Calculated properties

Ga1 Ir1 V6 (Pm-3) | r²SCAN | volume 13 Å³/atom
iron digermanide (FeGe2) (P4/mmm), spins alternating (100) planes | r²SCAN | volume 15 Å³/atom
BaPtNiAl5 (Imm2) | BEEF-vdW | volume 19 Å³/atom
Ba1 Ge1 Na2 S1 Se3 (Cm) | PET-OMAD-S (machine-learned potential) | volume 26 Å³/atom
Cu2 Pb1 Se4 Zn1 (I-42m) | GGA-PBEsol | volume 23 Å³/atom
Ba1 Fe4 O7 (P63/m) | r²SCAN (remark: not the ground state) | volume 13 Å³/atom; vs measured: volume 13.27 Å³/atom (diffraction)
Ag2 Mn1 O6 Se1 (R3), spins parallel | BLYP | volume 13 Å³/atom
S2 Se1 Zn3 (P63mc), at 2 GPa | GGA-PBEsol | volume 20 Å³/atom
RbLiCdSe2 (I-4m2) | LDA | volume 25 Å³/atom
SrC6 (Pm-3m) | r²SCAN (remark: doubtful) | volume 10 Å³/atom
Cr1 Nb5 (P4/mmm) | r²SCAN | volume 17 Å³/atom
pyrite-type lithium superoxide, at 2.5 GPa | GGA-PBEsol | volume 9 Å³/atom; vs measured: LiO2 (Fm-3m) at ambient pressure: volume 8.59 Å³/atom (diffraction)
Bi2 S3 Sb2 (R-3m) | r2SCAN+D3(BJ) | volume 28 Å³/atom
cubic BaTiO3 (Pm-3m), at 16 GPa | PET-OMat-S (machine-learned potential) | volume 12 Å³/atom; vs measured: BaTiO3 (Pm-3m) at ambient pressure: volume 12.89 Å³/atom (diffraction)
As1 S3 Sn1 (R-3) | rev-vdW-DF2 | volume 25 Å³/atom
Co3PtCu2 (Amm2) | MACE-MPA-0 (machine-learned potential) | volume 12 Å³/atom